DFT results

crystal, symmetry, system, functional, remark, result, observed
Pb₃Mg₂S₃Se₂, "R3̄m, #166", -, DFT-r2SCAN, -, a-axis length 4.051 Å; c-axis lattice parameter 50.83 Å; crystal density 6.375 g/cm³; average nearest-neighbor distance 2.820 Å, -
MgCa₂Te₃, "Immm, #71", -, mTASK, -, m_h* (harmonic average over directions) 0.393 mₑ, -
SnTaTi₂, "P4₂/mmc, #131", -, r2SCAN+rVV10, -, computed E_g 0.00 eV, -
Ni4In3Sn3, P3m1, -, PET-OMat-S (machine-learned potential), -, G_H 28.06 GPa; Young's modulus E in the Hill approximation 75.97 GPa; elastic stiffness c11 115.1 GPa; elastic stiffness c12 78.30 GPa; elastic stiffness c13 71.31 GPa; elastic stiffness c33 109.3 GPa, -
Cd6ZnS2Se5, R3m, -1.2% biaxial strain in the (0001) plane, DFT-PBEsol, -, CBM effective mass 0.07 mₑ, -
Ni₄Fe₃, "R3, #146", -, DFT-r2SCAN, "doubtful: the average over energy may be far from the value at the Fermi level itself, and can even change the other way", electronic density of states near the Fermi level (within about 0.2 eV) 0.794 states/eV per atom, -
C₃S₈, "P1̄, #2", at 3 GPa, r2SCAN+D3(BJ), -, computed E_g 1.23 eV, -
cubic ZrO₂, "Fm3̄m, #225", -, HSE06@PBE, -, computed E_g^dir 5.705 eV, "ZrO2 (monoclinic, P21/c): smallest direct gap 5.3 eV (electron energy loss spectroscopy)"
cotunnite HfO₂, -, +1% uniaxial strain along [010], DFT-PBEsol, -, cell volume per atom 9.7 A^3/atom, unstrained HfO2 (P21/c): volume 11.53 Å³/atom (diffraction)
C₄H₆N₂O₄, "P1̄, #2", at 1 GPa, HSE06+D3(BJ), doubtful, CBM effective mass 4.67 mₑ, -
Ga₂Ir₂Cd, "P4/mbm, #127", on the lattice of MgIr2Ga2, optB88-vdW, -, electronic density of states near the Fermi level (within about 0.2 eV) 0.256 states/eV per atom, -
A15 IrTi₃, "Pm3̄n, #223", -, DFT-PBEsol, -, cell volume per atom 15.2 A^3/atom, volume 15.64 Å³/atom (diffraction)